Computed values

When AuCu6Pd2Pt3 [#107] (ε_biax = -1.5% in the (100) plane) is calculated with SG4 (remark: doubtful: the average over energy may be far from the value at the Fermi level itself, and can even change the other way), the density of states within about 0.4 eV of the Fermi level is 0.817 states/eV per atom.
When Ru8W [#139] is calculated with PBEsol, the bulk modulus is 339 GPa.
When Al6AsN5 [#146] is calculated with RPA@r2SCAN, the formation energy is -1.21 eV per atom.
When Ba2S4Si [#40] is calculated with r2SCAN, the volume is 28.6 Å³ per atom.
When Co2FeSn [#123] is calculated with SevenNet-0 (machine-learned potential) (remark: doubtful: it relaxed to a cell whose proportions differ from the given one's by over 8%), the volume is 13.3 Å³ per atom.
We ran vdW-DF-cx on CuIn3Sb3 [#42] (remark: doubtful: it includes the strain energy of another functional's geometry) and found that its formation energy is 0.17 eV per atom.
When CrF6Zn [#148] is calculated with HSE06, the magnetic moment is 0.25 μB per atom.
When GePdTi [#189] (under uniaxial strain of +1.6% in the [0001] direction) is calculated with AM05, the density of states within about 0.2 eV of the Fermi level is 0.581 states/eV per atom.
We ran SG4 on θ-TaN [P-6m2] and found that its volume is 10.6 Å³ per atom. Measurements on it find a volume of 10.78 Å³/atom (diffraction).
We ran r2SCAN+rVV10 on BrCl2IMn2 [#160] and found that its electron effective mass is 1.63 electron masses.
We ran LDA on As2Sc3Se [#194] (under uniaxial strain of +3% in the [0001] direction) and found that its density of states within about 0.4 eV of the Fermi level is 0.351 states/eV per atom.
When BiCu2InSn [#12] is calculated with r2SCAN, the formation energy is 0.10 eV per atom.
When tellurite (O2Te) (under uniaxial strain of -1.6% in the [001] direction) is calculated with rev-vdW-DF2, the energy relative to the unstrained cell is 0.446 meV/atom and the uniaxial stress, positive in tension is -0.477 GPa.
When CV2W [#63] is calculated with OFR2, the density of states within about 0.2 eV of the Fermi level is 0.474 states/eV per atom.
When UBC [Cmcm] (+2.4% biaxial strain in the (001) plane, other dimensions held) is calculated with PBEsol, the computed band gap is 0.00 eV.
We ran GFN1-xTB (tight binding) on HfSe8Ti3 [#12] (remark: doubtful: it relaxed to a cell whose proportions differ from the given one's by over 8%; without LO-TO splitting) and found that its highest zone-center phonon is 244 cm⁻¹.
When Ge2PtZr [#129] (under 2 GPa) is calculated with r2SCAN, the computed band gap is 0.00 eV.
We ran r2SCAN on Al4Cu2Rh [#65] and found that its volume is 14.2 Å³ per atom.
When Co15Fe4Mn [#123] is calculated with r2SCAN, the volume is 11.2 Å³ per atom.
When PbZnTe2 [P4/mmm] is calculated with N12-SX, the computed band gap is 0.00 eV.
We ran PBEsol on FInO3Se [#2] and found that its lattice constant a is 4.172 Å, its lattice constant b is 6.249 Å, its lattice constant c is 6.581 Å, its density is 5.143 g/cm³ and its mean distance to the nearest neighbour is 1.853 Å.
When HgPb3Se4 [#1] is calculated with MS-PBEl (remark: doubtful: it includes the strain energy of another functional's geometry), the formation energy is -0.38 eV per atom.
We ran GAM on LaAgSeTe [R-3m] and found that its electron effective mass is 2.99 electron masses.
When BaFeO6Rh [#149] (under 1.5 GPa) is calculated with vdW-DF-cx (remark: doubtful), the magnetic moment is 0.12 μB per atom.
When Au5In2Sb2 [#164] is calculated with PBEsol, the lattice constant a is 4.102 Å, the lattice constant c is 13.53 Å, the density is 12.28 g/cm³ and the mean distance to the nearest neighbour is 2.793 Å.
We ran rev-vdW-DF2 on InSb [#187] and found that its computed band gap is 0.00 eV. Experiment gives InSb (cubic, F-43m) a band gap of 0.18 eV (300 K).
We ran PBEsol on HfZrO2Se2 [Pmm2] (at 4 GPa) (remark: doubtful) and found that its mean electronic relative permittivity is 10.72 and its long-wavelength refractive index (mean over directions) is 3.275.
We ran OFR2 on BaPt2Si2Sr [#187] and found that its density of states within about 0.4 eV of the Fermi level is 0.715 states/eV per atom.
When CaI6K2Pb [#225] is calculated with MACE-MPA-0 (machine-learned potential), the lowest optical phonon at the zone centre (negative if imaginary) is -53.29 cm⁻¹.
When Pt3Se8Ta [#12] (under uniaxial strain of -1.6% in the [001] direction) is calculated with r2SCAN+D3(BJ), the density of states within about 0.4 eV of the Fermi level is 0.255 states/eV per atom, the energy relative to the unstrained cell is 1.807 meV/atom and the uniaxial stress, positive in tension is -1.656 GPa.
When BaCuOS [#47] (under uniaxial strain of -1.5% in the [001] direction) is calculated with LDA, the density of states within about 0.2 eV of the Fermi level is 0.398 states/eV per atom and the mean Fermi velocity is 4.460 10⁵ m/s.
When AgAuNi2W2 [#74] is calculated with MACE-MPA-0 (machine-learned potential), the shear modulus (Hill average) is 39.79 GPa, the Young's modulus (Hill average) is 111.0 GPa, the Poisson's ratio (Hill average) is 0.396, the longitudinal speed of sound in a polycrystal is 3.976 km/s, the transverse speed of sound in a polycrystal is 1.653 km/s and the elastic Debye temperature is 225.7 K.